Computed values

compound, space group, case, theory, remark, result, measured
Ge3C, "P-4m2, tetragonal", -, PET-OMAD-S (machine-learned potential), without LO-TO splitting, highest phonon wavenumber at q = 0 (without LO–TO splitting) 566 cm⁻¹, -
B1 zirconium mononitride, -, 2.5 GPa, PET-OMAD-S (machine-learned potential), without LO-TO splitting, highest phonon wavenumber at q = 0 (without LO–TO splitting) 514 cm⁻¹, -
β1-trinickel silicide, -, -, r2SCAN, -, frequency of the lowest Γ-point optical mode (negative values denote imaginary frequencies) 211.9 cm⁻¹, -
spinel HgAl2S4, -, -, r2SCAN, -, hole eff. mass (directional harmonic avg.) 0.318 m_e, -
half-Heusler LiInSi, -, -, PBEsol, -, frequency of the lowest Γ-point optical mode (negative values denote imaginary frequencies) 250.1 cm⁻¹, -
TiMoN, "I41md, tetragonal", -, PW91, -, density of states within about 0.2 eV of the Fermi energy 0.832 states/eV per atom, -
K4ZnAsP, "R3m, rhombohedral", -, PBEsol, -, V/N 34 Å^3/atom, -
fcc copper, -, 12 GPa, r2SCAN, -, λ_ep 0.110; electron mean free path (EMFP) at 300 K 45.42 nm, Cu (Fm-3m) at ambient pressure: electron–phonon coupling constant 0.08 (femtosecond pump-probe reflectivity)
Zr2AlN, P63/mmc, -, r2SCAN, -, V/N 16 Å^3/atom, -
GaInN2, "P-4m2, tetragonal", -, LAK, -, V/N 14 Å^3/atom, -
half-Heusler titanium cobalt antimonide, "F-43m, cubic", (001)-plane biaxial strain: -1.2%, PET-OMAD-S (machine-learned potential), -, V/N 16 Å^3/atom, -
wurtzite cadmium selenide, -, 3 GPa, HSE06, -, computed band gap E_g 1.4 eV, CdSe (P63mc) at ambient pressure: band gap 1.74 eV (300 K)
AlTaC2, "R-3m, rhombohedral", -, r2SCAN, -, V/N 10 Å^3/atom, -
orthorhombic osmium diboride, "Pmmn, orthorhombic", (010)-plane biaxial strain: +1.2%, MACE-MPA-0 (machine-learned potential), -, V/N 9 Å^3/atom, unstrained OsB2 (Pmmn): volume 9.14 Å³/atom (diffraction)
rock-salt NaBr, Fm-3m, "+3% biaxial strain in the (111) plane, other dimensions held", PET-MAD-S 1.6 (machine-learned potential), -, strain-induced change in total energy 7.402 meV/atom; mean biaxial stress (tension positive) 1.412 GPa, -
Hf3SnO8, "Immm, orthorhombic", -, PBEsol, -, mean nearest-neighbour (NN) distance of hafnium for a coordination number of 6 2.076 Å, -
CsCl-type LiHg, -, -, PBE, -, C44 24.13 GPa; ν_VRH 0.275; isotropic aggregate V_P 2.417 km/s; transverse wave speed c_T in a polycrystalline solid 1.346 km/s; θ_D^el 168.2 K, -
Ti (titanium), "P6/mmm, hexagonal", +1% axial strain in the [1-100] direction, GFN1-xTB (tight binding), -, V/N 18 Å^3/atom, unstrained Ti (P63/mmc): volume 17.66 Å³/atom (diffraction)
β-silicon carbide, -, [001]–[110] shear strain: +3.6%, PBEsol, -, nearest-neighbor distance averaged over all atoms 1.869 Å; shortest Si nearest-neighbour distance 1.869 Å; longest Si bond length in the first coordination shell 1.907 Å, -
half-Heusler ScNiSb, -, +1.2% axial strain in the [001] direction, LDA, -, V/N 18 Å^3/atom, -
TaW, Pm-3m, 1 + 1 superlattice, EAM (force field), -, V/N 17 Å^3/atom, -
B2 PdCu, -, -, PBE, -, mean Fermi speed 3.813 10⁵ m/s; isotropically averaged Drude plasma energy 5.693 eV; direction-averaged ρλ 9.698 10⁻¹⁶ Ω m², -
IrAgNiAl3, "P4mm, tetragonal", -, PET-OMat-S (machine-learned potential), -, V/N 14 Å^3/atom, -
IrCuAl2, "P4/mmm, tetragonal", -, PBEsol, -, V/N 13 Å^3/atom, -